Calculated properties

lutetium pyrosilicate (Lu2Si2O7) [C2/m], biaxially strained by -3% in the (100) plane by GGA-PBEsol (remark: without LO-TO splitting) → highest phonon wavenumber at q = 0 (without LO–TO splitting) 1064 1/cm
HfTaV4 [F-43m] by r2SCAN meta-GGA → lowest zone-center optical phonon frequency (negative if imaginary) 36.04 1/cm
In2GeTe [I-42d] by SG4 → lowest zone-center optical phonon frequency (negative if imaginary) 34.39 1/cm
Pb4SiGe5 [Cm] by HSE06 hybrid DFT → formation energy per atom 0.24 eV atom⁻¹
Fr2AgYBr2Cl4 [I4/mmm] by GGA-PBEsol → ε(0) 11.2
Hg2CuTi-type Ti2CoGe by DFT-LDA → formation energy per atom -0.28 eV atom⁻¹
CsRb5Au2Br4 [C2/m], under biaxial strain of -1.5% in the (001) plane, other dimensions fixed by BEEF-vdW → strain energy per atom 1.776 meV per atom, mean in-plane normal stress in the tension-positive convention -0.369 GPa
Si3C2 [Cm], under biaxial strain of +1.6% in the (001) plane, other dimensions fixed by r2SCAN meta-GGA → density of states within about 0.2 eV of the Fermi energy 0.143 states/eV per atom, strain energy per atom 6.777 meV per atom, mean in-plane normal stress in the tension-positive convention 5.491 GPa
Mg2ZnN2 [C2/m] by GGA-PBEsol → average volume per atom 13.2 A^3/atom
Nb11Ni [Immm] by SevenNet-0 (machine-learned potential) (remark: without LO-TO splitting) → highest phonon wavenumber at q = 0 (without LO–TO splitting) 167 1/cm
BaSr [Fd-3m] by DFT-LDA → average volume per atom 50.6 A^3/atom
Ga7P2As4Sb [R3m] by GGA-PBEsol (remark: without LO-TO splitting) → highest phonon wavenumber at q = 0 (without LO–TO splitting) 355 1/cm
TiTaCu [P4/nmm], fixed TiWCu cell by GGA-PBEsol → ρph(300 K) in the ab plane 15.78 uOhm cm, phonon resistivity ρph parallel to c at T = 300 K 48.30 uOhm cm, electron-phonon mass enhancement parameter λ 0.565, average distance an electron travels between collisions at 300 K 3.887 nm
CaCdOSe [P6_3mc] by r²SCAN+D4 → average volume per atom 20.8 A^3/atom
CuAu-I GaAlAs2, biaxially strained by -2.25% in the (100) plane by r2SCAN meta-GGA (remark: without LO-TO splitting) → highest phonon wavenumber at q = 0 (without LO–TO splitting) 386 1/cm
VAu4 [I4/mmm], under biaxial strain of +3% in the (001) plane, other dimensions fixed by GGA-PBEsol → density of states within about 0.2 eV of the Fermi energy 0.681 states/eV per atom, strain energy per atom 31.87 meV per atom, mean in-plane normal stress in the tension-positive convention 9.674 GPa
Li3LaBi2 [P-3m1] by PET-OMat-S (machine-learned potential) → average volume per atom 24.7 A^3/atom [lab value: volume = 24.06 Å³/atom (200 K, diffraction)]
CsRbGe2F6 [Pm] by DFT-LDA (remark: doubtful) → reciprocal of the direction-averaged inverse hole effective mass 1.310 m_0
NiPSe [Pmn2_1] by GGA-PBEsol (remark: without LO-TO splitting) → highest phonon wavenumber at q = 0 (without LO–TO splitting) 366 1/cm
Au5SiSb [P4/mmm] by r2SCAN meta-GGA → density of states within about 0.2 eV of the Fermi energy 0.247 states/eV per atom
Ni5Al3 [Cmmm], +1% biaxial strain in the (100) plane by HSE06 hybrid DFT → density of states within about 0.2 eV of the Fermi energy 0.333 states/eV per atom, strain energy per atom 1.385 meV per atom, mean in-plane normal stress in the tension-positive convention 2.034 GPa
Mg6La4LiAg [Fmm2] by GGA-PBEsol → incompressibility 37 GPa
fluorite-type strontium chloride, under uniaxial strain of -0.8% in the [110] direction by SG4 → computed energy band gap 5.32 eV [lab value: unstrained SrCl2 (Fm-3m): band gap = 7.5 eV]
CaYIr2Ga [Imm2], +4.5% shear strain between [001] and [100] by r2SCAN meta-GGA → lowest zone-center optical phonon frequency (negative if imaginary) 86.65 1/cm
TiSiTa2C4 [P2/m] by r2SCAN meta-GGA → Si-site bond length averaged over the 6 nearest neighbours 2.090 angstrom
SnCd4Se5 [I-4], biaxially strained by +3% in the (001) plane by B3LYP → computed Eg^dir 2.472 eV
GaAl2P3 [Imm2] by r2SCAN meta-GGA → average volume per atom 20.4 A^3/atom
germanium telluride (GeTe) [Cmc2_1], fixed SiTe cell by rev-vdW-DF2 → density of states within about 0.2 eV of the Fermi energy 0.192 states/eV per atom, ⟨vF⟩ 3.232 10⁵ m/s
Hf4Cr [I4/m], external pressure of 6 GPa by r2SCAN meta-GGA → average volume per atom 19.0 A^3/atom
CuZn2GaTe4 [I-42m], biaxially strained by -0.8% in the (100) plane by HSE06 hybrid DFT → lattice parameter c 12.06 angstrom, crystal density 5.716 g/cm3, average nearest-neighbour interatomic distance 2.616 angstrom, minimum first-shell coordination distance d_min of Ga 2.636 angstrom, distance from gallium to the furthest atom in its first coordination sphere 2.636 angstrom, lattice strain perpendicular to the (100) planes 0.843 %
ScHf3Zr2 [P-62m] by DFT-LDA (remark: doubtful: it includes the strain energy of another functional's geometry) → formation energy per atom 0.01 eV atom⁻¹
Be2Zn2SeS3 [C2] by GGA-PBEsol → electron effective mass m* 0.37 m_0